With PBEsol, we obtain for L12 CrNi3 (Pm-3m) a net magnetization of 0.5 Bohr magnetons per atom.
With HSE06, we obtain for Nb2MoCo (P4/mmm) (+3.6% uniaxial strain along [001], other dimensions held) a net magnetization of 0.4 Bohr magnetons per atom.
With LDA, we obtain for spinel MgV2O4 (Fd-3m) (-0.8% uniaxial strain along [001]) (remark: not the ground state) a net magnetization of 0.5 Bohr magnetons per atom.
Calculations on Mn3Ni2 (Immm) with HSE06 (remark: doubtful) yield a net magnetization of 2.9 Bohr magnetons per atom.
Calculations on VSTe (R-3m) with rev-vdW-DF2 (remark: doubtful) yield a net magnetization of 0.3 Bohr magnetons per atom.
Calculations on TiV2Mn3 (P4/mmm) with r²SCAN (remark: doubtful) yield a net magnetization of 0.2 Bohr magnetons per atom.
With vdW-DF-cx, we obtain for Lu3Ni2O6 (I4/mmm) (on the lattice of La3Ni2O6) (remark: doubtful) a net magnetization of 0.0 Bohr magnetons per atom.
Calculations on FePt2Ni (Cmmm) with r2SCAN+rVV10 yield a net magnetization of 1.3 Bohr magnetons per atom.
Calculations on Co2FeZn (P4/mmm) with r²SCAN yield a net magnetization of 1.5 Bohr magnetons per atom.
Calculations on Ti2V3S4Se6 (P3m1) (on the lattice of Ti2Sn3S4Se6) with rVV10 yield a net magnetization of 0.2 Bohr magnetons per atom.
With LDA, we obtain for rhombohedral V2O3 (-3.6% biaxial strain in the (10-10) plane, other dimensions held) a net magnetization of 0.4 Bohr magnetons per atom.
Calculations on IrRu (Pm-3m) with WC yield a net magnetization of 0.4 Bohr magnetons per atom.
Calculations on BaFeO3 (Pm-3m) with LDA+U yield a net magnetization of 0.8 Bohr magnetons per atom. Measurements on it find a saturation moment per atom of 0.7 μB (cubic perovskite, powder, in a saturating field, magnetisation).
With r²SCAN, we obtain for MnCo2Ni2 (C2/m) a net magnetization of 1.7 Bohr magnetons per atom.
With HSE06, we obtain for NiCu3 (C2/m) a net magnetization of 0.2 Bohr magnetons per atom.
With PBEsol, we obtain for AgMn2TlTe4 (I-42m) a net magnetization of 0.0 Bohr magnetons per atom.
Calculations on CrNi2PtN (P4/mmm) with LDA yield a net magnetization of 0.4 Bohr magnetons per atom.
Calculations on CoBa2I6 (C2/m) with M08-SO yield a net magnetization of 0.3 Bohr magnetons per atom.
Calculations on B1 CrC (-0.8% biaxial strain in the (110) plane) with revTPSS yield a net magnetization of 0.8 Bohr magnetons per atom.
With PBEsol, we obtain for ZrRhCoAl (F-43m) (remark: not the ground state) a net magnetization of 0.2 Bohr magnetons per atom.
With TM, we obtain for AsCrF6 (R-3) a net magnetization of 0.4 Bohr magnetons per atom.
Calculations on TaCo2Al (Fm-3m) (-1.5% biaxial strain in the (001) plane) with r²SCAN yield a net magnetization of 0.5 Bohr magnetons per atom. When unstrained TaCo2Al (Fm-3m) is measured, the saturation moment per atom is 0.375 μB.
Calculations on MnRh2Al3 (P4/mmm) (+1% biaxial strain in the (110) plane) with HSE06 yield a net magnetization of 0.5 Bohr magnetons per atom.
With BLYP, we obtain for Ag2CrO2 (P-3m1) a net magnetization of 0.5 Bohr magnetons per atom.
With SCAN, we obtain for Cu2MnSiSe4 (I-42m) (on the lattice of Cu2CdSiSe4) a net magnetization of 0.6 Bohr magnetons per atom.
Calculations on Sr2MnSnO6 (I4/m) (-1.2% biaxial strain in the (001) plane) with HSE06 yield a net magnetization of 0.3 Bohr magnetons per atom.
Calculations on ordered SrPdMnSi1.5Ge0.5 (C2) with PBEsol yield a net magnetization of 0.6 Bohr magnetons per atom.
Calculations on InNbCu4 (F-43m) with optB88-vdW (remark: doubtful: a missing or small moment may come from starting with too little spin, or none) yield a net magnetization of 0.0 Bohr magnetons per atom.
With r2SCAN+rVV10, we obtain for MnRh2Ga (Fm-3m) (+1.5% uniaxial strain along [001]) a net magnetization of 1.1 Bohr magnetons per atom.
With PBEsol, we obtain for VRuNiAu (Pmmm) (on the lattice of VRuPtAu) a net magnetization of 0.1 Bohr magnetons per atom.
With LDA (VWN), we obtain for tulameenite (FePt2Cu) a net magnetization of 0.9 Bohr magnetons per atom.
With r2SCAN+rVV10, we obtain for CrSe2 (R-3m) a net magnetization of 0.8 Bohr magnetons per atom.